Simulation summary

We ran PET-OMat-S+D3(BJ) (machine-learned potential) on trigonal Ga4SSe2Te (P3m1) and found that its mean atomic volume is 25.1 A^3/atom.
When rhombohedral BInN2 (R3m) (at a pressure of 2.5 GPa) is calculated with AM05, the mean atomic volume is 10.4 A^3/atom.
When Ir2Pd (I4/mmm) (+1.6% biaxial strain in the (001) plane) is calculated with SCAN, the mean atomic volume is 14.2 A^3/atom.
When monoclinic GeO6Si2 (C2) (ε_biax = +1.5% in the (001) plane) is calculated with rigid-ion Morse (force field), the mean atomic volume is 14.1 A^3/atom.
We ran r2SCAN meta-GGA on rhombohedral CdO6Sn2Zn (R3) (ε_[11-20] = -1.5%, uniaxial) and found that its mean atomic volume is 12.2 A^3/atom.
We ran r²SCAN+rVV10 on MgSn2ZnO4 (P4/nmm) and found that its mean atomic volume is 14.4 A^3/atom.
We ran MACE-MPA-0 (machine-learned potential) on tetragonal CHf2N2Ti (I4/mmm) and found that its mean atomic volume is 11.2 A^3/atom.
We ran SevenNet-0 (machine-learned potential) on Ta4CN (P31m) (-0.5% biaxial strain in the (0001) plane) and found that its mean atomic volume is 13.8 A^3/atom.
When cubic AgTe (F-43m) is calculated with DFT (PBE), the mean atomic volume is 31.7 A^3/atom. Experimentally, AgTe (Pnma) has a volume of 25.74 Å³/atom (diffraction).
When trigonal Co2NiPt (P3m1) (ε_[1-100] = -2.4%, uniaxial) is calculated with EAM (force field), the mean atomic volume is 11.8 A^3/atom.
We ran PBE+D3(BJ) on monoclinic PtS6Se2Sn3 (Cm) (at a pressure of 2 GPa) and found that its mean atomic volume is 20.9 A^3/atom.
When Dy3V4Ni9C2 (P6/mmm) is calculated with DFT (PBE), the mean atomic volume is 13.4 A^3/atom.